rhombohedral MoAsI (space group R3m, rhombohedral), atomically thin sheet, 3L
functional: DFT (LDA)
remark: doubtful
work function: 5.42 eV

tetragonal TaAs(100) surface (space group I4$_1$md, tetragonal), t$_{film}$ = 6.8 Å
functional: DFT (LDA)
work function: 5.03 eV

TaMoTe2Se2, sheet
functional: WC
remark: doubtful
work function: 5.10 eV

tetragonal ZrCuSiP(100) surface (space group P4/nmm, tetragonal), t$_{film}$ = 3.6 Å
functional: PBE+rVV10L
work function: 4.66 eV

trigonal TiTaN$_2$(10-10) surface (space group P-3m1, trigonal), t$_{film}$ = 12.7 Å
functional: DFT-PBEsol
work function: 4.18 eV

monoclinic NbP$_2$(100) surface (space group C2/m, monoclinic), t$_{film}$ = 15.4 Å
functional: DFT (r2SCAN)
work function: 3.70 eV

Re3Ni, (0001) film, about 9 Å thick, with Pt for the outermost Ni
functional: revPBE
work function: 5.25 eV

WAlN2 (space group P3m1), (11-20) surface, 4.5 Å film
functional: DFT-PBEsol
work function: 3.48 eV

Ni2In3 (space group P-3m1), (0001) surface, 5.3 Å film
functional: DFT (LDA)
work function: 4.69 eV

rock-salt ThS(110) surface, t$_{film}$ = 8.0 Å
functional: r2SCAN+SOC
work function: 3.10 eV
experiment: ThS (Fm-3m): work function 3.4 eV (Richardson constant 100 A/cm2K2)

tetragonal ordered Si$_{1.5}$Ge$_{0.5}$C(100) surface (space group I-4m2, tetragonal), t$_{film}$ = 4.9 Å
functional: DFT-PBEsol
work function: 5.01 eV

PbSiGe2 (space group R3m), (11-20) surface, 8.3 Å film
functional: DFT-PBE
work function: 4.53 eV

hexagonal ZrN(10-10) surface (space group P6$_3$/mmc, hexagonal), t$_{film}$ = 11.0 Å
functional: DFT-PBE
work function: 3.94 eV
experiment: ZrN (Fm-3m): work function 3.9 eV

PdTa2Te2SSe3, sheet
functional: DFT-PBE
remark: doubtful
work function: 4.87 eV

tetragonal ordered Hf$_{0.5}$Ti$_{0.5}$N(110) surface (space group P4/mmm, tetragonal), t$_{film}$ = 6.6 Å
functional: DFT-PBE
work function: 2.51 eV

Y$_2$C electride(11-20) surface, t$_{film}$ = 10.7 Å
functional: DFT (LDA)
work function: 2.93 eV
experiment: Y2C (R-3m): work function 2.9 eV (polycrystal, photoelectron spectroscopy)